- Zn₂HgS₃ in No. 1: DFT-PBEsol cell volume per atom 19.0 A^3/atom
- VMnCoPt in No. 47: DFT (LDA) cell volume per atom 11.7 A^3/atom
- Sc₂Ni₂Ge₃ in No. 63, under biaxial strain of -1% in the (001) plane: DFT-HSE06 average DOS within approximately ±0.4 eV of the Fermi level 0.333 states/eV per atom
- CrNiF6 in R-3, -2% biaxial strain in the (0001) plane: LDA+U magnetic moment per atom 0.00 μ_B/atom
- VAg₈ in No. 139: DFT-PBEsol (remark: doubtful: two programs disagree under PBEsol) 589 nm reflectivity 74.99 %, k at 589 nm 4.270, refractive index at a wavelength of 193 nm 0.976, k at 193 nm 1.549
- SbGaCl₆ in No. 5: DFT-r2SCAN m_h* (harmonic average over directions) 2.972 m₀
- La2YIn3S6 in C2/m, +0.75% biaxial strain in the (010) plane: DFT-HSE06 a 7.259 Å, unit-cell parameter b 12.41 Å, unit-cell parameter c 7.894 Å, ρ_calc 4.433 g/cm³, average distance from each atom to its closest neighbor 2.898 Å, d_min(S–first shell) 2.757 Å
- CoNi2Al3 in P4/mmm, on the lattice of CoNi2Ga3: DFT-r2SCAN (remark: doubtful: two programs disagree under PBEsol) bulk modulus 169 GPa
- FeAl in Pm-3m, +1.6% biaxial strain in the (111) plane, other dimensions held: rev-vdW-DF2 calculated band gap 0.00 eV [measured: unstrained FeAl (Pm-3m): band gap = 0 eV (metallic, no gap)]
- B₂PN in No. 38: rev-vdW-DF2 cell volume per atom 12.2 A^3/atom
- Ti4Mo in R-3m: PET-OMat-S (machine-learned potential) bulk modulus 119 GPa
- NaMoF₆ in No. 225: DFT-PBEsol (remark: doubtful: the average over energy may be far from the value at the Fermi level itself, and can even change the other way) average DOS within approximately ±0.2 eV of the Fermi level 0.978 states/eV per atom
- MgHg₂STe₂ in No. 8, pressurized to 0.5 GPa: DFT-HSE06 largest Mg–ligand distance in the first coordination shell 2.423 Å, ΔV/V -1.110 %
- Zn₂GaMg in No. 51, uniaxial strain ε = -1% along [001]: DFT-r2SCAN average DOS within approximately ±0.2 eV of the Fermi level 0.291 states/eV per atom, total energy per atom referenced to zero strain 0.535 meV per atom, tension-positive uniaxial stress -0.803 GPa
- La₄HF₃Cl₈ in No. 44, pressurized to 0.5 GPa: HSE06+D3 calculated minimum direct band gap 5.570 eV
- TcCuF6 in R-3, +0.75% biaxial strain in the (0001) plane: DFT-r2SCAN lattice strain perpendicular to the (0001) planes -0.584 %
- La₂CrRu₃P₄ in No. 115: MS1 (remark: doubtful) cell volume per atom 17.0 A^3/atom
- PdCu2In2 in R-3m: PET-OMat-S (machine-learned potential) cell volume per atom 16.7 A^3/atom
- europium(III) bromide (EuBr₃) in No. 63: r2SCAN+D3(BJ) magnetic moment per atom 1.51 μ_B/atom
- titanium dioxide (TiO₂) in No. 194: evGW0@r2SCAN calculated band gap 6.47 eV [measured: TiO2 (phase not stated): band gap = 3.05 eV (above 800 K)]
- In2Se in Pnnm, at 4 GPa: DFT-PBEsol average DOS within approximately ±0.4 eV of the Fermi level 0.300 states/eV per atom
- FeGaO4 in I41md, +1.6% biaxial strain in the (001) plane, other dimensions held: DFT-HSE06 calculated band gap 0.41 eV
- WPtSe2Te2 in P-3m1: r2SCAN+rVV10 ν (Hill average) 0.247
- SrMoNO₂ in No. 123: r2SCAN+rVV10 average DOS within approximately ±0.2 eV of the Fermi level 0.219 states/eV per atom
- Au3Sn4 in R-3m: SevenNet-l3i5 (machine-learned potential) bulk modulus 59 GPa
- Cu2NbVO6 in R3, -1.5% uniaxial strain along [0001]: DFT-HSE06 calculated minimum direct band gap 1.930 eV, total energy per atom referenced to zero strain 1.145 meV per atom, tension-positive uniaxial stress -1.619 GPa
- W₃VS₆Se₂ in No. 156, pressurized to 1 GPa: r2SCAN+D3(BJ) cell volume per atom 18.1 A^3/atom
- Zr₃Au₃Zn₃Al₂Ga in No. 2, fixed Ti₃Au₃Zn₃Al₂Ga cell: r2SCAN+SOC calculated band gap 0.00 eV
- Ba₃SrFe₂S₉ in No. 156: DFT-r2SCAN (remark: not the ground state) magnetic moment per atom 0.00 μ_B/atom
- PbSi₅ in No. 42: TASK calculated band gap 0.00 eV
- PdCuSn4 in P4/mmm, -0.75% uniaxial strain along [001]: DFT-r2SCAN average DOS within approximately ±0.2 eV of the Fermi level 0.317 states/eV per atom, total energy per atom referenced to zero strain 0.307 meV per atom, tension-positive uniaxial stress -0.546 GPa
- Nb₆W₅Ni in No. 71: SevenNet-0 (machine-learned potential) cell volume per atom 16.8 A^3/atom